Simulation summary

PET-MAD-S 1.6+D3(BJ) (machine-learned potential) predicts that Fr2KI3 (P-3m1) (P-3m1 order with 17% unlike pairs) has a configurational energy relative to the ordered P-3m1 structure containing 33% unlike pairs of -1.039 meV/atom.
PBEsol predicts that UNiBi2 (P4/nmm) (remark: not the ground state) has a lowest Γ-point phonon frequency excluding acoustic modes (imaginary reported as negative) of -29.69 cm-1.
optPBE-vdW predicts that B4NP2Sb (Pm) has a theoretical electronic band gap of 0.0 eV.
LDA predicts that MgHfN2 (#156) has a c33 of 381.1 GPa, a c44 of 26.74 GPa, a Poisson's ratio (Voigt–Reuss–Hill average) of 0.337, a longitudinal sound speed in the polycrystalline material of 5.958 km/s, a polycrystalline transverse sound velocity of 2.957 km/s and a Debye temperature derived from elastic moduli of 431.6 K.
r2SCAN predicts that Cu2Ni (#63) has a volume per atom of 11 A^3/atom.
r2SCAN gives ScRh2PtB (#123) (constrained to the ScRh2NiB lattice) a density of states N(E) averaged over approximately EF ± 0.2 eV of 0.061 states/eV per atom.
r2SCAN+D3(BJ) gives 1T-SnSe2 (P-3m1) (+1.5% biaxial strain in the (10-10) plane, other dimensions held) a theoretical electronic band gap of 0.9 eV. Measurements on unstrained SnSe2 (P-3m1) find a band gap of 1.02 eV.
TM predicts that ordered Al0.5Ga0.5Te (#8) (+1.5% equibiaxial strain in (001)) has a reciprocal of the direction-averaged inverse hole effective mass of 0.312 m_0.
OFR2 gives ZnCu2Al3 (#123) a volume per atom of 14 A^3/atom.
N12 gives WCoGe (#62) (constrained to the TiCoGe lattice) a density of states N(E) averaged over approximately EF ± 0.4 eV of 0.735 states/eV per atom.
PET-OMat-S (machine-learned potential) predicts that SrCu2SiS4 (#112) (pressurized to 4.5 GPa) has a volume per atom of 20 A^3/atom.
EAM (force field) gives Co3Pt2 (#164) (+1.5% equibiaxial strain in (0001)) a volume per atom of 13 A^3/atom.
MACE-MPA-0 (machine-learned potential) gives Gd2Li2In (#127) a lowest Γ-point phonon frequency excluding acoustic modes (imaginary reported as negative) of 42.76 cm-1.
rev-vdW-DF2 gives PtZrSe3Te (#6) (+1.5% [001] uniaxial strain) a volume per atom of 24 A^3/atom.
PBEsol gives Zr2N2O (#12) a volume per atom of 12 A^3/atom.
HSEsol+SOC predicts that W2Ru5Co (#38) has a volume per atom of 13 A^3/atom.
PBEsol gives Mg5SSeTe3 (#160) a reciprocal of the direction-averaged inverse hole effective mass of 0.497 m_0.
r2SCAN gives Zr2NiGeSi (#12) (+1.2% equibiaxial strain in (001)) a unit-cell edge length a of 10.00 Å, a unit-cell parameter b of 3.954 Å, a cell length c of 9.554 Å, a calculated density of 6.839 g cm⁻³, an average nearest-neighbour interatomic distance of 2.506 Å and a shortest Ni–neighbor distance in the first coordination shell of 2.292 Å.
r2SCAN0 predicts that PS2 (#5) has a theoretical electronic band gap of 3.8 eV.
PBEsol gives a two-dimensional (2D) nanosheet of ScSbSe3 a reciprocal of the direction-averaged inverse hole effective mass of 0.374 m_0.
LDA predicts that beta-InSe (P63/mmc) (-2% uniaxial strain along [0001]) has a volume per atom of 28 A^3/atom.
r2SCAN predicts that Ta2O5 (#55) has a unit-cell edge length a of 5.637 Å, a unit-cell parameter b of 12.04 Å, a cell length c of 3.569 Å, a calculated density of 6.060 g cm⁻³ and an average nearest-neighbour interatomic distance of 1.863 Å. Experiment gives Ta2O5 (α, orthorhombic (low)) a density of 8.3 g/cm³.
TASK gives Cd2Mg6S5Te3 (P3m1) (-0.5% biaxial strain in the (0001) plane) an electron effective mass of 0.40 m_0.
SCAN+rVV10 gives K2CdGe (#63) (pressurized to 1 GPa) a volume per atom of 31 A^3/atom.
PBEsol predicts that SnHg3Se4 (I4/mmm) has a volume per atom of 24 A^3/atom.
PBEsol gives Sn2GeSi (R-3m) a volume per atom of 28 A^3/atom.
PBEsol gives B5P2AsSb2 (#1) (ordered, space group P1, 56% unlike pairs) a theoretical electronic band gap of 0.9 eV.
r2SCAN predicts that Au6Si (#123) (remark: without LO-TO splitting) has a top zone-centre optical mode of 275 cm-1.
r2SCAN+D3(BJ) predicts that RbVOBr4 (#5) has a reciprocal of the direction-averaged inverse hole effective mass of 4.183 m_0.
PBEsol gives ZrS (P4/nmm) (-2% uniaxial strain along [100]) a volume per atom of 17 A^3/atom. As measured, unstrained ZrS (P4/nmm) has a volume of 19.88 Å³/atom (diffraction).
PBEsol+DMFT gives Fe2AuPdNi4 (#123) a largest long-lived d-shell local moment in the paramagnetic state of 2.724 μB and a largest instantaneous d-shell moment m_inst of 2.878 μB.
rev-vdW-DF2 predicts that MoSnTe4 (Cmc21) has a volume per atom of 29 A^3/atom.